Calculated properties

We ran DFT-PBE on In2CS in R3m and found that its Hill shear modulus is 28.25 GPa, its Hill-averaged Young's modulus is 73.79 GPa, its elastic constant C11 is 123.4 GPa, its elastic constant C12 is 53.72 GPa, its elastic constant C13 is 28.59 GPa and its elastic constant C33 is 108.2 GPa. When tetragonal Hf1 N2 Zr1 in P4/mmm, tetragonal is calculated with MACE-MPA-0 (machine-learned potential), the Hill shear modulus is 124.4 GPa, the Hill-averaged Young's modulus is 322.9 GPa, the elastic constant C11 is 418.9 GPa, the elastic constant C12 is 224.9 GPa, the elastic constant C13 is 151.0 GPa and the elastic constant C33 is 507.9 GPa. When monoclinic Pt2 S6 Sn1 in C2/m, monoclinic is calculated with PET-OMAD-S+D3(BJ) (machine-learned potential) (remark: doubtful: it relaxed to a cell whose proportions differ from the given one's by over 8%), the Hill shear modulus is 27.43 GPa, the Hill-averaged Young's modulus is 70.08 GPa and the ν (Hill average) is 0.277. We ran DFT-PBEsol on cubic Mg3 S3 Se1 Zn1 in Pm-3m, cubic and found that its Hill shear modulus is 50.51 GPa, its Hill-averaged Young's modulus is 124.8 GPa, its elastic constant C11 is 147.5 GPa, its elastic constant C12 is 44.05 GPa and its elastic constant C44 is 49.71 GPa. We ran DFT-PBEsol on Sn2S3Se in R-3m and found that its Hill shear modulus is 25.51 GPa, its Hill-averaged Young's modulus is 63.04 GPa, its elastic constant C11 is 74.91 GPa, its elastic constant C12 is 21.68 GPa, its elastic constant C13 is 19.64 GPa and its elastic constant C33 is 86.23 GPa. We ran GFN1-xTB (tight binding) on trigonal Bi2 Se1 Te1 in P3m1, trigonal and found that its Hill shear modulus is 17.70 GPa, its Hill-averaged Young's modulus is 48.57 GPa, its elastic constant C11 is 93.46 GPa, its elastic constant C12 is 47.01 GPa, its elastic constant C13 is 54.55 GPa and its elastic constant C33 is 74.08 GPa. When monoclinic Al1 Sn3 Ti1 W1 in Cc, monoclinic is calculated with PET-OMAD-S (machine-learned potential), the Hill shear modulus is 48.46 GPa, the Hill-averaged Young's modulus is 125.9 GPa, the highest phonon frequency at q = 0 for the cell used in the calculation is 310.0 1/cm, the ν (Hill average) is 0.299, the longitudinal wave velocity of the polycrystalline aggregate is 4.465 km s⁻¹ and the speed of sound (shear waves, polycrystal) is 2.390 km s⁻¹. When orthorhombic Ge1 Ni2 Si1 in Pmc21, orthorhombic is calculated with PET-OMat-S (machine-learned potential), the Hill shear modulus is 56.16 GPa, the Hill-averaged Young's modulus is 149.5 GPa, the ν (Hill average) is 0.331, the longitudinal wave velocity of the polycrystalline aggregate is 5.627 km s⁻¹, the speed of sound (shear waves, polycrystal) is 2.827 km s⁻¹ and the θD from elastic constants is 402.6 K. When orthorhombic Au1 Cu2 Sc3 Si3 in Amm2, orthorhombic is calculated with PET-OMAD-S (machine-learned potential), the Hill shear modulus is 74.93 GPa, the Hill-averaged Young's modulus is 185.0 GPa, the highest phonon frequency at q = 0 for the cell used in the calculation is 359.0 1/cm, the energy relative to the composition-weighted average of ScCuSi and ScAuSi in their P31m forms is -7.266 meV atom⁻¹, the ν (Hill average) is 0.235 and the longitudinal wave velocity of the polycrystalline aggregate is 5.815 km s⁻¹. When tetragonal C1 Hf5 N4 in I4/m, tetragonal is calculated with PET-OMAD-S (machine-learned potential), the Hill shear modulus is 165.6 GPa, the Hill-averaged Young's modulus is 410.4 GPa, the elastic constant C11 is 528.0 GPa, the elastic constant C12 is 145.0 GPa, the elastic constant C13 is 108.2 GPa and the elastic constant C33 is 581.0 GPa. When orthorhombic Ge1 O16 Si3 Sn4 in Immm, orthorhombic is calculated with MACE-MPA-0 (machine-learned potential), the Hill shear modulus is 122.5 GPa, the Hill-averaged Young's modulus is 308.9 GPa, the highest phonon frequency at q = 0 for the cell used in the calculation is 799.7 1/cm and the energy relative to the composition-weighted average of SnGeO4 and SnSiO4 in their Cmmm forms is 1.746 meV atom⁻¹. When trigonal Al1 In1 N4 Sc2 in P3m1, trigonal is calculated with PET-OMAD-S+D3(BJ) (machine-learned potential), the Hill shear modulus is 41.83 GPa, the Hill-averaged Young's modulus is 114.7 GPa, the elastic constant C11 is 233.2 GPa, the elastic constant C12 is 126.4 GPa, the elastic constant C13 is 131.3 GPa and the elastic constant C33 is 143.8 GPa. When L10 AgPd in P4/mmm is calculated with EAM (force field), the Hill shear modulus is 39.83 GPa, the Hill-averaged Young's modulus is 109.5 GPa, the highest phonon frequency at q = 0 for the cell used in the calculation is 197.4 1/cm, the alloy formation energy referenced to the Fm-3m phases of silver and palladium is 76.51 meV atom⁻¹, the ν (Hill average) is 0.374 and the longitudinal wave velocity of the polycrystalline aggregate is 4.181 km s⁻¹. When monoclinic Hf1 N8 Zr7 in C2/m, monoclinic is calculated with PET-MAD-S 1.6 (machine-learned potential), the Hill shear modulus is 130.8 GPa, the Hill-averaged Young's modulus is 324.5 GPa and the ν (Hill average) is 0.240. When monoclinic Ge6 Si5 Sn1 in Cm, monoclinic is calculated with PET-OMat-S (machine-learned potential), the Hill shear modulus is 46.76 GPa, the Hill-averaged Young's modulus is 113.5 GPa, the ν (Hill average) is 0.214, the Vickers hardness (empirical model) is 7.060 GPa, the longitudinal wave velocity of the polycrystalline aggregate is 5.553 km s⁻¹ and the speed of sound (shear waves, polycrystal) is 3.350 km s⁻¹. We ran SevenNet-0 (machine-learned potential) on Mo2GeSi3 in Amm2 and found that its Hill shear modulus is 52.79 GPa, its Hill-averaged Young's modulus is 145.2 GPa and its ν (Hill average) is 0.375. We ran rVV10 on orthorhombic Mo1 Se1 Te1 in Pmn21, orthorhombic and found that its Hill shear modulus is 22.15 GPa, its Hill-averaged Young's modulus is 56.30 GPa and its ν (Hill average) is 0.271. When monoclinic Br4 Cd1 Zn1 in C2/m, monoclinic is calculated with PBE+D3(BJ), the Hill shear modulus is 10.39 GPa, the Hill-averaged Young's modulus is 26.83 GPa and the ν (Hill average) is 0.291. When rhombohedral As1 Fe2 Ni2 P1 in R-3m, rhombohedral is calculated with PET-OMat-S (machine-learned potential), the Hill shear modulus is 63.13 GPa, the Hill-averaged Young's modulus is 168.7 GPa, the elastic constant C11 is 243.8 GPa, the elastic constant C12 is 141.2 GPa, the elastic constant C13 is 126.1 GPa and the elastic constant C33 is 271.5 GPa. When orthorhombic Hg4 S2 Se1 Te1 in Pmm2, orthorhombic is calculated with PET-OMat-S (machine-learned potential), the Hill shear modulus is 11.44 GPa, the Hill-averaged Young's modulus is 31.48 GPa, the highest phonon frequency at q = 0 for the cell used in the calculation is 236.7 1/cm, the energy relative to the composition-weighted average of Hg4SeTe3 and Hg4SeS3 in their Pmm2 forms is 12.23 meV atom⁻¹, the ν (Hill average) is 0.375 and the longitudinal wave velocity of the polycrystalline aggregate is 2.791 km s⁻¹. When spinel ZnIn2O4 is calculated with DFT-PBEsol, the Hill shear modulus is 59.96 GPa, the Hill-averaged Young's modulus is 158.7 GPa, the elastic constant C11 is 212.5 GPa, the elastic constant C12 is 118.8 GPa, the elastic constant C44 is 70.71 GPa and the ν (Hill average) is 0.324. When rhombohedral Al1 Bi1 O6 Ru1 Ti1 in R3, rhombohedral is calculated with MACE-MPA-0 (machine-learned potential), the Hill shear modulus is 41.26 GPa, the Hill-averaged Young's modulus is 114.2 GPa, the elastic constant C11 is 241.8 GPa, the elastic constant C12 is 143.3 GPa, the elastic constant C13 is 132.6 GPa and the elastic constant C33 is 194.2 GPa. We ran DFT-PBEsol on monoclinic Ge1 N8 Si3 Sn2 in Pm, monoclinic and found that its Hill shear modulus is 63.71 GPa, its Hill-averaged Young's modulus is 170.0 GPa, its highest phonon frequency at q = 0 for the cell used in the calculation is 990.1 1/cm, its ν (Hill average) is 0.334, its Vickers hardness (empirical model) is 9.620 GPa and its longitudinal wave velocity of the polycrystalline aggregate is 7.327 km s⁻¹. We ran MACE-MPA-0 (machine-learned potential) on cubic Pb3 Zn1 in Pm-3m, cubic and found that its Hill shear modulus is 7.94 GPa, its Hill-averaged Young's modulus is 22.40 GPa, its highest phonon frequency at q = 0 for the cell used in the calculation is 72.63 1/cm, its ν (Hill average) is 0.409, its longitudinal wave velocity of the polycrystalline aggregate is 2.275 km s⁻¹ and its speed of sound (shear waves, polycrystal) is 0.891 km s⁻¹. We ran PET-MAD-S 1.6 (machine-learned potential) on trigonal Mo1 N4 Nb2 Ti1 in P-3m1, trigonal and found that its Hill shear modulus is 187.8 GPa, its Hill-averaged Young's modulus is 456.2 GPa, its elastic constant C11 is 463.8 GPa, its elastic constant C12 is 135.4 GPa, its elastic constant C13 is 152.7 GPa and its elastic constant C33 is 605.9 GPa. We ran PET-OMAD-S (machine-learned potential) on monoclinic Ag1 Au6 in C2/m, monoclinic and found that its Hill shear modulus is 23.67 GPa and its Hill-averaged Young's modulus is 67.48 GPa. When orthorhombic Na4 O8 S1 Se1 in F222, orthorhombic is calculated with MACE-MPA-0 (machine-learned potential), the Hill shear modulus is 20.18 GPa, the Hill-averaged Young's modulus is 51.51 GPa, the highest phonon frequency at q = 0 for the cell used in the calculation is 1017 1/cm, the energy relative to the composition-weighted average of Na2SO4 and Na2SeO4 in their Fddd forms is 6.321 meV atom⁻¹, the ν (Hill average) is 0.276 and the longitudinal wave velocity of the polycrystalline aggregate is 4.832 km s⁻¹. When rhombohedral Al1 Bi2 O6 Sc1 in R3, rhombohedral is calculated with DFT-PBE, the Hill shear modulus is 62.86 GPa, the Hill-averaged Young's modulus is 159.2 GPa, the elastic constant C11 is 240.0 GPa and the elastic constant C12 is 113.5 GPa. We ran SevenNet-0 (machine-learned potential) on monoclinic Al9 Ta2 Ti1 in C2/m, monoclinic and found that its Hill shear modulus is 26.11 GPa, its Hill-averaged Young's modulus is 73.09 GPa, its highest phonon frequency at q = 0 for the cell used in the calculation is 331.7 1/cm, its ν (Hill average) is 0.400, its longitudinal wave velocity of the polycrystalline aggregate is 5.250 km s⁻¹ and its speed of sound (shear waves, polycrystal) is 2.148 km s⁻¹. When monoclinic Mg1 O3 Si1 in C2/m, monoclinic is calculated with MACE-MPA-0 (machine-learned potential), the Hill shear modulus is 80.39 GPa, the Hill-averaged Young's modulus is 198.2 GPa, the highest phonon frequency at q = 0 for the cell used in the calculation is 994.7 1/cm, the ν (Hill average) is 0.233, the longitudinal wave velocity of the polycrystalline aggregate is 8.493 km s⁻¹ and the speed of sound (shear waves, polycrystal) is 5.013 km s⁻¹. In the lab, Mg1 O3 Si1 (Pbca) shows a Poisson's ratio of 0.215 (295 K, Voigt-Reuss-Hill average of measured elastic constants). In the lab, Mg1 O3 Si1 (bridgmanite, Pnma) shows a longitudinal speed of sound of 10.94 km/s. In the lab, Mg1 O3 Si1 (perovskite, Pnma) shows a shear modulus of 177 GPa (298 K, Brillouin scattering) and a transverse speed of sound of 6.69 km/s (298 K, isotropic average). In the lab, Mg1 O3 Si1 (phase not stated) shows a Young's modulus of 90 GPa (ceramic). We ran DFT-PBEsol on cubic Co4 Nb4 Pb1 Sn3 in P-43m, cubic and found that its Hill shear modulus is 79.76 GPa, its Hill-averaged Young's modulus is 206.8 GPa, its highest phonon frequency at q = 0 for the cell used in the calculation is 289.0 1/cm, its energy relative to the composition-weighted average of NbCoSn and NbCoPb in their F-43m forms is 0.871 meV atom⁻¹, its ν (Hill average) is 0.297 and its longitudinal wave velocity of the polycrystalline aggregate is 5.416 km s⁻¹. When trigonal Al2 Ga1 In9 N12 in P31m, trigonal is calculated with PET-OMat-S (machine-learned potential), the Hill shear modulus is 61.43 GPa, the Hill-averaged Young's modulus is 159.0 GPa, the highest phonon frequency at q = 0 for the cell used in the calculation is 692.3 1/cm and the energy relative to the composition-weighted average of In3AlN4 and In3GaN4 in their P3m1 forms is -1.302 meV atom⁻¹.